DFT results

When CrRh (P4/mmm) is calculated with r2SCAN meta-GGA (remark: without LO-TO splitting), the highest zone-center phonon is 203 cm-1.
We ran r2SCAN meta-GGA on Ag2InGaTe4 (I-42m) (remark: without LO-TO splitting) and found that its highest zone-center phonon is 208 cm-1.
When Al₂In₃Ga₃N₈ (P3m1) is calculated with r2SCAN meta-GGA (remark: without LO-TO splitting), the highest zone-center phonon is 815 cm-1.
When SnGeSi (P3m1) (-2% biaxial strain in the (0001) plane) is calculated with HSE06 hybrid DFT (remark: without LO-TO splitting), the highest zone-center phonon is 469 cm-1.
We ran MACE-MPA-0+D3(BJ) (machine-learned potential) on InGa₃P₃As (Amm2) (remark: without LO-TO splitting) and found that its highest zone-center phonon is 362 cm-1.
We ran DFT (PBEsol) on BaSiSe3 (C2/m) (remark: without LO-TO splitting) and found that its highest zone-center phonon is 460 cm-1.
When YSH (P6₃/mmc) (+2% biaxial strain in the (11-20) plane, other dimensions held) is calculated with DFT (PBEsol) (remark: without LO-TO splitting), the highest zone-center phonon is 1196 cm-1.
When Mg₂LiInSe₄ (Cm) is calculated with DFT (PBEsol) (remark: without LO-TO splitting), the highest zone-center phonon is 367 cm-1.
We ran N12 on HfTa₂Mo (P4/mmm) (remark: without LO-TO splitting) and found that its highest zone-center phonon is 218 cm-1.
We ran DFT (PBEsol) on D03 Cu₃Al (+1.5% uniaxial strain along [111], other dimensions held) (remark: without LO-TO splitting) and found that its highest zone-center phonon is 296 cm-1.
We ran PET-OMat-S (machine-learned potential) on YPd₃Al₂ (P6/mmm) (remark: without LO-TO splitting) and found that its highest zone-center phonon is 344 cm-1.
We ran r2SCAN+D3(BJ) on gallium monotelluride (GaTe) (R3̄m) (-1.5% uniaxial strain along [11-20]) (remark: without LO-TO splitting) and found that its highest zone-center phonon is 292 cm-1. As measured, unstrained GaTe (C2/m) has a highest zone-centre phonon of 284 cm⁻¹ (Raman scattering).